Computed values

Experiment gives Fe (Im-3m) a volume of 11.77 Å³/atom (300 K, diffraction). According to DFT-r2SCAN, epsilon-iron (remark: doubtful) has a cell volume per atom of 10 Å³/atom.

At the PBE+D3(BJ) level, MgAl$_2$SiO$_6$ (space group P-3m1, no. 164) shows a cell volume per atom of 10 Å³/atom.